Simulation summary

[PBEsol] marcasite iron disulfide: cell volume per atom = 13.2 Å^3/atom [measured: volume 13.61 Å³/atom (diffraction)]
[PBEsol] InCuAsCl (R3m, rhombohedral): cell volume per atom = 24.7 Å^3/atom
[PET-MAD-S 1.6+D3(BJ) (machine-learned potential)] AlB7N6P2 (Cm, monoclinic), at 1.5 GPa: cell volume per atom = 10.4 Å^3/atom
[PET-OMat-S (machine-learned potential)] YDy (P-6m2, hexagonal), +1.6% uniaxial strain along [0001]: cell volume per atom = 32.6 Å^3/atom